compound	symmetry	theory	result	experiment
TlPdSb2O8	P1	a learned potential, on a structure that the potential relaxed and DFT didn't	volume of the MLFF-optimized structure without DFT optimization 11.91 Å3/atom; ΔE_f with both energy and relaxation from an ML potential instead of DFT -1.146 eV/atom; energy relative to competing phases from a machine-learning potential, on a geometry optimized with the potential but not with DFT 58 meV per atom	-
triclinic Cs₆RbPdTe₂	P-1, #2	PBE	magnetic moment per atom 0.00 μ_B/atom	-
tetragonal Tl₂MnF₆	P4₂/mmc, #131	r2SCAN+U	magnetic moment per atom 0.00 μ_B/atom	-
orthorhombic V₃RuP₄	Cmce, #64	PBE	E_f -0.74 eV/atom	-
monoclinic CuIn₂TiO₆	P2₁/c, #14	r2SCAN+U	magnetic moment per atom 0.00 μ_B/atom	-
trigonal tristrontium diarsenide (Sr₃As₂)	P-3m1, #164	PBE	magnetic moment per atom 0.00 μ_B/atom	-
Cs3NiO3	Amm2	PBE0	calculated band gap 3.50 eV	-
hexagonal SrCuN	P-6m2, #187	r2SCAN	mean atomic volume 15.1 Å3/atom	SrCuN (Pnma): volume = 17.92 Å³/atom (diffraction)